Calculated properties

Sc₂Si₃ (#43); DFT-r2SCAN; formation energy: -0.61 eV/atom
Bi3Te2Se2 (C2/m), (11-3) surface; r2SCAN+rVV10; surface energy: 0.33 J/m2
BCuSSe (#24); DFT-r2SCAN; volume: 15.4 Å³/atom
AgCuMgSiTe₄ (#82); DFT-HSE06; computed band gap: 1.51 eV
CoTaTe5 (Cmcm); G0W0 from r2SCAN; lifetime of electrons at 2 eV by G0W0: 7.0 fs; inelastic mean free path of electrons at 2 eV by G0W0: 1.8 nm; inelastic mean free path of electrons at 5 eV by G0W0: 1.2 nm; lifetime of holes at 2 eV by G0W0: 3.5 fs; inelastic mean free path of holes at 2 eV by G0W0: 0.9 nm
Fe₃Si (#225); DFT-r2SCAN; magnetic moment: 1.64 μB/atom [experiment: saturation moment per atom = 1.2 μB (saturation magnetization)]
Zn2GeS4 (I-4), temperature: 300, grain: 20; DFT-r2SCAN; lattice thermal conductivity in its best direction at 300 K by the Boltzmann equation in r2SCAN: 11.40 W/(m K); mean lattice thermal conductivity with one isotope of each element at 300 K by the Boltzmann equation in r2SCAN: 11.58 W/(m K); share of the heat-carrying phonons' scattering that is by four-phonon collisions at 300 K by the Boltzmann equation in r2SCAN: 6.4 %; free path beyond which half of the heat is carried at 300 K by the Boltzmann equation in r2SCAN: 146.5 nm; lattice thermal conductivity along a at 300 K by the Boltzmann equation in r2SCAN: 11.40 W/(m K); lattice thermal conductivity along b at 300 K by the Boltzmann equation in r2SCAN: 11.40 W/(m K)
AlO₃Sc perovskite; r2SCAN0, of the electrons alone, at long wavelengths; birefringence: 0.044; refractive index: 1.926
Gd₃InO₆ (#206), gap: HSE06, wavelength: 589, thickness: 500; DFT-r2SCAN; computed Kane energy of the transition across the least direct gap: 1.21 eV
2H-MoTe₂; G0W0 from r2SCAN; electrons' onset of fast impact ionisation by G0W0: 2.84 eV; computed band gap by G0W0, as the ionisation rates use it: 1.06 eV; holes' onset of fast impact ionisation by G0W0: 2.9 eV; lifetime of electrons 15 eV above the conduction bottom by G0W0: 0.50 fs [experiment: band gap = 1.04 eV (unstrained, layered flake in photodetector)]
Hf₃NSc (#31); r2SCAN, intrinsic part, bands filled at 300 K; spin Hall conductivity in r2SCAN with the spin along its own flow: 120 ħ/e S/cm; spin Hall conductivity in r2SCAN: -9 ħ/e S/cm
Ba₂MnO₂Sb₂Zn₂ (105) (#139); DFT-r2SCAN; surface energy: 0.44 J/m2
Nb6RhPd (P4/mmm), (113) surface; DFT-r2SCAN; surface energy: 2.40 J/m2
Bi₂La₄Sn (103) (#122); DFT-PBEsol; surface energy: 0.89 J/m2
Ag₃Hg (#194); DFT-r2SCAN; volume: 18.3 Å³/atom
ordered NiGe₀.₂₅Si₀.₇₅ (102̄) (#11), no spin; DFT-r2SCAN; surface energy: 1.81 J/m2
chalcopyrite-type P₂SnZn; DFT-HSE06; magnetic moment: 0.00 μB/atom
alpha-CoO₄S; DFT-r2SCAN; bulk modulus: 82 GPa
Al₃Ca₂Ge (#8), spin-orbit: if heavy; DFT-r2SCAN; resistivity at 300 K of a square wire 8 nm wide in r2SCAN, with any correction for spin-orbit coupling: 56.0 μΩ cm
AgInO₈W₂ (#13); DFT-HSE06 (remark: without LO-TO splitting); highest zone-center phonon: 993 cm-1
C14 Fe₂Hf; phonons alone in PBEsol, with the spins held in order, at 300 K; phonon-limited mean free path of electrons at 300 K: 3.7 nm; phonon-limited resistivity at 300 K: 48.90 μΩ cm
Ag₂GeMgS₄ (101) (#7); DFT-r2SCAN; surface energy: 0.48 J/m2
BaCoN₂Sr (#12); DFT-r2SCAN; magnetic moment: 0.00 μB/atom
ScMgNb (P4/nmm); DFT-r2SCAN; density: 4.14 g/cm³; energy above competing phases: 26 meV/atom; cohesive energy: 4.06 eV/atom; states at Fermi level: 0.70 per eV per atom
AcFeO₃ (#221); r2SCAN+U with the gap of HSE06, with independent particles; film's extinction coefficient k at 248 nm: 0.72; film's refractive index n at 248 nm: 3.15
BaGeO₆Te (101̄1) (#149); r2SCAN+rVV10 (remark: may be polar); surface energy: 1.04 J/m2
ordered Mg₀.₂Zn₀.₈Se (#156); G0W0 from r2SCAN, before the exciton; computed band gap by G0W0, before the exciton: 2.82 eV
orthorhombic perovskite GaO₃Pr; r2SCANh (remark: 4f moments left out); magnetic moment: 0.00 μB/atom
As (Pm-3m); Meep, on r2SCAN+rVV10; wire-grid extinction ratio at 248 nm: 10.6 dB; wire-grid transmittance at 248 nm: 42 %
Nd2NCl (P63/mmc); DFT-r2SCAN; density: 6.82 g/cm³; energy above competing phases: -33 meV/atom; states at Fermi level: 0.20 per eV per atom
BiFSe₂Sr (010) (#31); r2SCAN+rVV10; ionization potential: 5.42 eV
GeMgP₂ (#122); AMSET without the carriers' screening of phonons (r2SCAN's bands fitted to HSE06's, with spin-orbit coupling); share of polar phonons in the pure crystal's scattering of holes at 600 K: 91 %; ratio of the best axis's peak power factor with holes at 600 K by AMSET to the worst axis's at that doping: 1.1; peak power factor with holes at 600 K by AMSET along the best axis: 22.0 μW/(cm K²); conductivity with 10¹⁹ holes per cm³ at 600 K by AMSET: 51 S/cm; mobility with 10¹⁹ holes per cm³ at 600 K by AMSET: 32 cm²/(V s)